Simulation summary

PET-OMat-S (machine-learned potential) run on BaS (space group P6₃/mmc, No. 194), [11̄00] axis strained by +2.4%, remaining dimensions unchanged (remark: without LO-TO splitting) finished: highest zone-center phonon frequency = 219 cm-1; vs measured: unstrained BaS (Fm-3m): highest zone-centre phonon = 150 cm⁻¹ (infrared reflection TO mode)
CHGNet 0.3.0 (machine-learned potential) run on MnRuO₃ (space group R3c, No. 161), +1% biaxial strain parallel to (0001) finished: energy relative to the unstrained cell = 0.499 meV/atom, mean in-plane stress, positive in tension = 0.808 GPa
DFT (LDA) run on MnFeB₈ (space group P2/m, No. 10) (remark: doubtful) finished: density of states within about 0.2 eV of the Fermi level = 0.214 states/eV per atom, spin polarisation near the Fermi level = -5.54 %
DFT-HSE06 run on phenacite-type Ge₃N₄, initial space group P63/m finished: theoretical smallest direct gap = 3.368 eV
DFT-PBEsol run on Pd₂AlSi₂ (space group P3̄m1, No. 164) finished: density of states within about 0.2 eV of the Fermi level = 0.389 states/eV per atom
GFN1-xTB (tight binding) run on AlB3N4 (space group Pmm2), at 1 GPa (remark: doubtful) finished: hole mass (harmonic mean over directions) = 1.345 m_e
DFT-PBEsol run on Ca₄Se₃Te (space group Cm, No. 8) finished: theoretical smallest direct gap = 2.511 eV
DFT-PBEsol run on MgCuO2 (space group Pmc21) finished: formation energy = -1.5 eV/atom
PBE+D3(BJ) run on HfZrSnS₆ (space group P3m1, No. 156) finished: volume = 22 Å³/atom
DFT-r2SCAN run on Al₄HfZrC₅ (space group R3m, No. 160), +1.5% biaxial strain parallel to (0001) finished: density of states within about 0.4 eV of the Fermi level = 0.143 states/eV per atom, energy relative to the unstrained cell = 7.810 meV/atom, mean in-plane stress, positive in tension = 6.941 GPa
HSEsol run on LaYO₃ (space group P3m1, No. 156) finished: theoretical band gap = 5.3 eV
DFT-PBEsol run on Ga₆Al₂PAs₇ (space group P3m1, No. 156) finished: volume = 22 Å³/atom